C<sub>6</sub>H<sub>17</sub>PN<sub>2</sub>O<sub>5</sub> (P-1, #2) was studied in r2SCAN+D3(BJ), where its electron band mass equals 0.83 m_e.
Within r²SCAN, Be2Cd3SSe4 (I-4m2) is found to have a calculated lowest direct band-gap energy E<sub>dir</sub> of 1.498 eV.
HgS (P3m1, #156) was studied in PET-MAD-S 1.6 (machine-learned potential), where its mean atomic volume equals 26 Å3/atom. When HgS (F-43m) is measured, the volume is 25.05 Å³/atom (diffraction).
Within PBEsol+DMFT, Zr<sub>4</sub>TiTaN<sub>6</sub> (Amm2, #38) (+2% isotropic strain within the (100) plane) is found to have a calculated bandgap of 0.0 eV.
Within HSE, HgGeZn2Te4 (C2/m) (on the lattice of HgSnZn2Te4) is found to have a calculated bandgap of 0.0 eV.
La8Pd2Se2S3O (C2/m) (at 3 GPa) was studied in GGA-PBEsol, where its average DOS within approximately ±0.4 eV of the Fermi level equals 0.566 states/eV per atom.
Within DFT-LDA, NbWRuCo<sub>5</sub> (Pmm2, #25) is found to have a calculated bandgap of 0.0 eV.
Within TASK, AgCuMgSiS<sub>4</sub> (I-4, #82) is found to have an electron band mass of 0.32 m_e.
Within r²SCAN, SnCd<sub>3</sub>Se<sub>4</sub> (I4/mmm, #139) (-3% (001) biaxial strain, out-of-plane dimension fixed) is found to have an average DOS within approximately ±0.2 eV of the Fermi level of 0.146 states/eV per atom, an E<sub>strained</sub> − E<sub>unstrained</sub> of 24.01 meV/atom and an average in-plane stress (σ<sub>xx</sub> + σ<sub>yy</sub>)/2 (tensile > 0) of -5.534 GPa.
Within r²SCAN, MgGa<sub>2</sub>O<sub>4</sub> (Cmce, #64) is found to have a mean atomic volume of 11 Å3/atom.
CuGaSe<sub>2</sub> (P4<sub>2</sub>/m, #84) was studied in HSE, where its calculated bandgap equals 3.2 eV. In the lab, CuGaSe2 (chalcopyrite, I-42d) shows a band gap of 1.67 eV.
Within rev-vdW-DF2, BeTe (P-3m1, #164) is found to have a calculated lowest direct band-gap energy E<sub>dir</sub> of 2.600 eV. Experimentally, BeTe (F-43m) has a smallest direct gap of 4.1 eV (298 K).
Within GGA-PBEsol, FrK<sub>2</sub>AgAu<sub>2</sub>Sb<sub>2</sub> (C2/m, #12) is found to have a k (193 nm) of 1.348.
ZrSe<sub>2</sub>O<sub>6</sub> (P-3m1, #164) (-1.5% isotropic strain within the (0001) plane) was studied in MACE-MPA-0+D3(BJ) (machine-learned potential), where its E<sub>strained</sub> − E<sub>unstrained</sub> equals 4.005 meV/atom and its average in-plane stress (σ<sub>xx</sub> + σ<sub>yy</sub>)/2 (tensile > 0) equals -2.683 GPa.
Within GGA-PBEsol, YPd<sub>5</sub>Al<sub>2</sub> (I4/mmm, #139) is found to have a mean atomic volume of 15 Å3/atom.
Within MVS, Co<sub>2</sub>Pt (C2/m, #12) (uudd state) is found to have a largest on-site spin moment of 1.935 μ_B.
Within rev-vdW-DF2, V2MoS4Se2 (P3m1) is found to have a net magnetization of 0.2 μ_B/atom.
Within vdW-DF2, LiSr<sub>2</sub>CuO<sub>4</sub> (P4/mmm, #123) (remark: without LO-TO splitting) is found to have a maximum zone-center phonon frequency (no LO-TO splitting) of 506 cm-1.
Hf<sub>4</sub>Pt<sub>3</sub>Ag (Pm, #6) was studied in SevenNet-0 (machine-learned potential) (remark: without LO-TO splitting), where its maximum zone-center phonon frequency (no LO-TO splitting) equals 154 cm-1.
CoCu<sub>3</sub>C<sub>6</sub>N<sub>6</sub> (P-31m, #162) (in the CoAg<sub>3</sub>C<sub>6</sub>N<sub>6</sub> lattice) was studied in r²SCAN (remark: doubtful), where its electron band mass equals 2.55 m_e.
BeOsSi (I4mm) was studied in WC, where its calculated bandgap equals 0.5 eV.
Within r²SCAN, PbHfO<sub>3</sub> (Amm2, #38) is found to have a mass per unit volume of 10.15 g/cc, a mean nearest-neighbour (NN) spacing of 2.101 Å, an a of 4.109 Å, a unit-cell parameter b of 5.827 Å, a c of 5.923 Å and an average distance from the Hf site to its 6 nearest neighbors of 2.080 Å.
Within r2SCAN+D3(BJ), TaW<sub>3</sub>S<sub>4</sub>Te<sub>4</sub> (Pm, #6) is found to have an a of 5.836 Å, a unit-cell parameter b of 3.357 Å, a c of 13.62 Å, a mass per unit volume of 8.532 g/cc, a mean nearest-neighbour (NN) spacing of 2.523 Å and a conventional-cell β of 90.28 °.
Within r²SCAN, FeIr<sub>2</sub>Al<sub>4</sub> (P4/mmm, #123) is found to have a mean atomic volume of 14 Å3/atom.
ZnGa2S2TeSe (P1) was studied in PBEsol+D3(BJ), where its electron band mass equals 0.16 m_e.
Within revTPSS, VRu<sub>3</sub> (P6<sub>3</sub>/mmc, #194) (under +5.4% shear between [0001] and [11-20]) is found to have a calculated bandgap of 0.0 eV.
Within vdW-DF-cx, Heusler Mn2VAl (Fm-3m) (remark: doubtful) is found to have an average DOS within approximately ±0.2 eV of the Fermi level of 0.737 states/eV per atom, a mean magnitude of the group velocity on the Fermi surface of 2.201 10⁵ m/s, a DOS spin polarization near E<sub>F</sub> of -87.87 % and a largest on-site spin moment of 1.304 μ_B. Experimentally, it has an ordered moment of 1.5 μB (for Mn, give or take 0.3, by neutron diffraction).
Within HSE12s+SOC, Hf3VCo2Ge3 (Amm2) is found to have an average DOS within approximately ±0.2 eV of the Fermi level of 0.299 states/eV per atom.
Within r²SCAN, ordered Cd<sub>0.5</sub>Hg<sub>0.25</sub>Zn<sub>0.25</sub>Te (Pm, #6) is found to have a hole effective mass (harmonic mean over directions) of 0.180 m_e.
Within HSE, CrSbS<sub>2</sub> (C2/m, #12) is found to have an average DOS within approximately ±0.4 eV of the Fermi level of 0.131 states/eV per atom and a largest on-site spin moment of 2.927 μ_B.
Within HSE, BaRhIrSi2 (I-4m2) is found to have a calculated bandgap of 0.0 eV.
Sn<sub>3</sub>CoNi<sub>12</sub> (P4/mmm, #123) was studied in SevenNet-0 (machine-learned potential) (remark: without LO-TO splitting), where its maximum zone-center phonon frequency (no LO-TO splitting) equals 265 cm-1.